First-principles data

| crystal | space group | method | remark | result | measured |
|---|---|---|---|---|---|
| LiCu3ZnSi2S7 | Cc | HSE06 hybrid DFT | - | calculated smallest valence-to-conduction band separation at the same k-point 3.06 eV; density 3.51 g/cm3; E_hull (compound itself excluded from the hull) 2 meV/atom | - |
| MnHf2O5 | Cmcm | HSE06 hybrid DFT | - | calculated smallest valence-to-conduction band separation at the same k-point 4.65 eV; density 7.43 g/cm3; E_hull (compound itself excluded from the hull) 20 meV/atom | - |
| Ba2MgO2I2 | I4/mmm | r2SCAN meta-GGA | - | calculated smallest valence-to-conduction band separation at the same k-point 4.11 eV | - |
| HoPdSb | F-43m | HSE06 hybrid DFT | 4f levels left out | calculated smallest valence-to-conduction band separation at the same k-point 1.31 eV; calculated band-gap energy (incl. SOC) 0.37 eV | - |
| BaBeO2 | Cmcm | HSE06 hybrid DFT | - | calculated smallest valence-to-conduction band separation at the same k-point 4.62 eV; calculated band-gap energy (incl. SOC) 4.35 eV | - |
| CaLuAlO4 | Pnma | HSE06 hybrid DFT | - | calculated smallest valence-to-conduction band separation at the same k-point 5.68 eV; density 5.26 g/cm3; E_hull (compound itself excluded from the hull) 20 meV/atom | - |
| RbNbS2 | P63/mmc | HSE06 hybrid DFT | - | calculated smallest valence-to-conduction band separation at the same k-point 1.52 eV; calculated band-gap energy (incl. SOC) 1.15 eV | - |
| TlCl (thallium monochloride) | Cmcm | HSE06 hybrid DFT | - | calculated smallest valence-to-conduction band separation at the same k-point 3.06 eV; calculated band-gap energy (incl. SOC) 2.79 eV | TlCl (Pm-3m): smallest direct gap 3.42 eV, band gap 3.2 eV (single crystal, luminescence excitation spectra) |
| LiLa2AgO4 | P4/mmm | r2SCANh | - | calculated smallest valence-to-conduction band separation at the same k-point 3.28 eV; calculated band-gap energy (incl. SOC) 1.89 eV; density 6.35 g/cm3; E_hull (compound itself excluded from the hull) 126 meV/atom | - |
| V2Mo2O11 | R-3m | HSE06 hybrid DFT | - | calculated smallest valence-to-conduction band separation at the same k-point 1.76 eV; calculated band-gap energy (incl. SOC) 1.74 eV | - |
| KTeF5 (potassium pentafluorotellurate(IV)) | P4/nmm | HSE06 hybrid DFT | - | calculated smallest valence-to-conduction band separation at the same k-point 6.66 eV; calculated band-gap energy (incl. SOC) 6.55 eV | - |
| Cu4TiS4 | I-42m | HSE06 hybrid DFT | - | calculated smallest valence-to-conduction band separation at the same k-point 2.79 eV; density 4.48 g/cm3; E_hull (compound itself excluded from the hull) -63 meV/atom | - |
| BaH2S4 | P21 | rev-vdW-DF2 | - | calculated smallest valence-to-conduction band separation at the same k-point 1.46 eV | - |
| InSBr (indium thiobromide) | R3m | HSE06+D3 | - | calculated smallest valence-to-conduction band separation at the same k-point 2.29 eV; calculated band-gap energy (incl. SOC) 2.11 eV; density 4.43 g/cm3; E_hull (compound itself excluded from the hull) 62 meV/atom | - |
| SrLaBiTe | P4/mmm | HSE06 hybrid DFT | - | calculated smallest valence-to-conduction band separation at the same k-point 0.14 eV | - |
| SnGe2Si | P-4m2 | r2SCAN meta-GGA | - | calculated smallest valence-to-conduction band separation at the same k-point 0.36 eV | - |
| weberite calcium pyroantimonate | - | HSE06 hybrid DFT | - | calculated smallest valence-to-conduction band separation at the same k-point 4.08 eV; calculated band-gap energy (incl. SOC) 3.79 eV | optical gap 4.5 eV (from a Tauc plot, at an unstated temperature, by diffuse reflectance, on a powder) |
| ordered Mg0.5Zn0.5O | I41/amd | HSE06 hybrid DFT | - | calculated smallest valence-to-conduction band separation at the same k-point 4.97 eV | Mg0.5Zn0.5O (alloy, P63mc): band gap 4.5 eV (film) |
| Pb2Pa2O7 | Fd-3m | HSE06 hybrid DFT | - | calculated smallest valence-to-conduction band separation at the same k-point 2.72 eV | - |
| Rb7Mo3O13 | P-1 | r2SCAN+U | - | calculated smallest valence-to-conduction band separation at the same k-point 1.96 eV | - |
| minium (trilead tetraoxide) | - | HSE06 hybrid DFT | - | calculated smallest valence-to-conduction band separation at the same k-point 2.16 eV | - |
| La3Zn3HfTaO12 | Ia-3 | HSE06 hybrid DFT | - | calculated smallest valence-to-conduction band separation at the same k-point 5.53 eV | - |
| alpha-trigermanium tetranitride | - | HSE06 hybrid DFT | - | calculated smallest valence-to-conduction band separation at the same k-point 3.77 eV | - |
| GeW2Se4S | P3m1 | HSE06 hybrid DFT | - | calculated smallest valence-to-conduction band separation at the same k-point 1.68 eV; calculated band-gap energy (incl. SOC) 1.33 eV | - |